Simulation summary

BiInSe2Te, freestanding sheet, +0.5% biaxial strain in its plane; PBE0@PBE; computed bandgap energy: 2.1 eV
PdFe2CoNi8 [P4/mmm]; MACE-MPA-0 (machine-learned potential); isotropic shear modulus μ (Hill approximation): 97.45 GPa; Young's modulus E in the Hill approximation: 252.2 GPa; C11: 285.2 GPa; C12: 162.9 GPa; C13: 160.2 GPa; C33: 299.8 GPa
Ta2O5 [Pmmn], +1.5% uniaxial strain along [010]; PBE; mean atomic volume: 14 Å³/atom; vs experimental value: unstrained Ta2O5 (Pmmm): volume 12.73 Å³/atom (diffraction)
In4Sb3P [P-43m], -1.5% uniaxial strain along [110]; LDA; lowest zone-center optical phonon frequency (negative if imaginary): 40.06 1/cm
TiSi3Ge4 [P-43m]; PBEsol (remark: doubtful: the gap is so narrow that the bands may be inverted); electron band mass: 0.41 mₑ
Li2Co2O3 [P43212]; PBE+U; largest atomic spin magnetic moment: 2.580 μ_B
Sr4ScNbSe8 [C2/m]; PET-MAD-S 1.6 (machine-learned potential); mean atomic volume: 29 Å³/atom
EuTiO3 [I4/mcm], +1.2% biaxial strain in the (001) plane; LDA; lattice strain perpendicular to the (001) planes: -0.824 %